Calculated properties

[vdW-DF-cx] KSb [P21/c]: average volume per atom = 37.6 Å³ per atom; vs observed: volume 37.95 Å³/atom (diffraction)
[r²SCANh] CsLu7S11 [Cmce, No. 64]: average volume per atom = 25.3 Å³ per atom; vs observed: volume 25.13 Å³/atom (293 K, diffraction)